When GaAuMgSr (R3m) is calculated with HSE06, the density of states within about 0.2 eV of the Fermi level is 0.487 states/eV per atom. When Cu2AgIr (P4/mmm) (at a pressure of 2.5 GPa) is calculated with PBEsol, the density of states within about 0.2 eV of the Fermi level is 0.907 states/eV per atom and the mean Fermi velocity is 3.485 10⁵ m/s. We ran RS-DDH on Re2NiO8 (P-3m1) (+3% (0001) biaxial strain) and found that its net magnetic moment is 0.18 μB/atom. When In3Sc4N7 (R3m) is calculated with r²SCAN, the static dielectric constant is 40.5. When Ir2TiY (P4/mmm) is calculated with r²SCAN, the resistivity times mean free path, ρλ (in the basal plane) is 14.98 10⁻¹⁶ Ω m² and the resistivity times mean free path, ρλ (along c) is 8.554 10⁻¹⁶ Ω m². When kotulskite (PdTe) (P63/mmc) (-0.75% uniaxial strain along [0001]) is calculated with r²SCAN, the lattice constant a is 4.194 Å, the lattice constant c is 5.693 Å, the density is 8.962 g/cm³, the mean distance to the nearest neighbour is 2.809 Å, the shortest distance from Pd to its first shell of neighbours is 2.809 Å and the longest distance from Pd to its first shell of neighbours is 2.846 Å. Experimentally, unstrained PdTe (NiAs type, P63/mmc) has a = 4.14 Å. Experimentally, unstrained PdTe (kotulskite, nickeline type, P63/mmc) has a density of 9.18 g/cm³. When In4GaP2Sb3 (R3m) is calculated with HSE06, the volume is 29.9 Å³/atom. When Ba3MoO6 (C2/m) (+1.5% biaxial strain in the (001) plane) is calculated with r²SCAN, the calculated smallest direct gap is 2.720 eV. We ran r²SCAN on AlInPAs (R3m) and found that its volume is 24.2 Å³/atom. We ran PBEsol on AuCuIn4 (I422) and found that its lowest optical phonon at the zone centre (negative if imaginary) is 56.46 cm⁻¹, its resistivity from phonons at 300 K (in the basal plane) is 10.06 μΩ cm, its resistivity from phonons at 300 K (along c) is 9.203 μΩ cm, its electron-phonon coupling constant λ is 0.528 and its electrons' mean free path at 300 K is 10.39 nm. When SnSc2Se4 (Fd-3m) is calculated with PET-MAD-S 1.6 (machine-learned potential) (remark: without LO-TO splitting), the highest zone-center phonon frequency is 262 cm-1. We ran PET-OMat-S (machine-learned potential) on Pb2AgYS4 (P2/m) and found that its shear modulus (Hill average) is 23.14 GPa, its Young's modulus (Hill average) is 61.29 GPa, its Poisson's ratio (Hill average) is 0.325, its longitudinal speed of sound in a polycrystal is 3.750 km/s, its transverse speed of sound in a polycrystal is 1.911 km/s and its elastic Debye temperature is 220.3 K. When VCu3 (Fm-3m) is calculated with HSEsol, the lowest optical phonon at the zone centre (negative if imaginary) is 185.6 cm⁻¹. When GaMo2C (R3m) is calculated with LDA, the density of states within about 0.2 eV of the Fermi level is 0.542 states/eV per atom and the mean Fermi velocity is 4.412 10⁵ m/s. When Zn2STe (R3m) (+3.6% shear strain between [0001] and [1-100]) is calculated with r²SCAN, the lowest optical phonon at the zone centre (negative if imaginary) is 36.26 cm⁻¹. We ran r²SCAN on CuPt-ordered AlGaAs2 (remark: without LO-TO splitting) and found that its highest zone-center phonon frequency is 364 cm-1. When Sn3Cd2O8 (C2/m) (at a pressure of 6 GPa) is calculated with HSE06, the calculated smallest direct gap is 3.187 eV. We ran HSE06 on Al2Cu2S3Te (C2) (+2.25% (100) biaxial strain) and found that its calculated band gap is 2.30 eV. When CuSiO3 (Pmma) is calculated with r²SCAN+D3(BJ) (remark: not the ground state), the lattice constant a is 8.599 Å, the lattice constant b is 2.829 Å, the lattice constant c is 4.622 Å, the density is 4.124 g/cm³, the mean distance to the nearest neighbour is 1.683 Å and the shortest distance from O to its first shell of neighbours is 1.615 Å. Experimentally, CuSiO3 (Pmma) has a = 8.774, b = 2.833, c = 4.636 Å (orthorhombic, CuGeO3 type, powder, standard setting, X-ray diffraction, on the paper's own axes). We ran LDA on Ta2MgC (P6_3/mmc) and found that its density of states within about 0.2 eV of the Fermi level is 0.373 states/eV per atom. When Cu2CoSrO4 (P4/mmm) is calculated with optB86b-vdW (remark: doubtful: it includes the strain energy of another functional's geometry), the formation energy is -1.35 eV/atom. We ran MACE-MPA-0+D3(BJ) (machine-learned potential) on chalcopyrite GaCuTe2 (-1.5% strain applied along the [110] axis) (remark: without LO-TO splitting) and found that its highest zone-center phonon frequency is 208 cm-1. When Ti3Nb (Amm2) is calculated with OFR2, the density of states within about 0.2 eV of the Fermi level is 1.650 states/eV per atom and the mean Fermi velocity is 2.532 10⁵ m/s. When Pt5Cr (P-62m) is calculated with HSE06 (remark: not the ground state), the formation energy is -0.17 eV/atom. We ran HSE06 on HgCd3Se4 (R3m) and found that its lowest optical phonon at the zone centre (negative if imaginary) is 24.05 cm⁻¹. We ran PBEsol on Bi2RbNaO4 (C2) and found that its static dielectric constant is 11.2. When Sn2O (P-3m1) is calculated with LDA (remark: without LO-TO splitting), the highest zone-center phonon frequency is 164 cm-1. When Cu2ZnSnS4 (I-4) (+2.4% biaxial strain in the (001) plane) is calculated with HSE06, the calculated smallest direct gap is 1.196 eV. We ran MACE-MPA-0 (machine-learned potential) on Mg2Ca2Sr2AsP3 (Cm) (sheared by +0.75% between the [001] and [010] axes) and found that its lowest optical phonon at the zone centre (negative if imaginary) is 70.20 cm⁻¹. When Al5As3Sb2 (R3m) is calculated with r²SCAN, the lattice constant a is 4.155 Å, the lattice constant c is 51.01 Å, the density is 3.939 g/cm³ and the mean distance to the nearest neighbour is 2.502 Å. We ran r²SCAN+rVV10 on Ir2Te (P6_3/mmc) and found that its calculated band gap is 0.00 eV. When CuFeN (P4/nmm) (at a pressure of 8 GPa) is calculated with r²SCAN, the net magnetic moment is 1.15 μB/atom.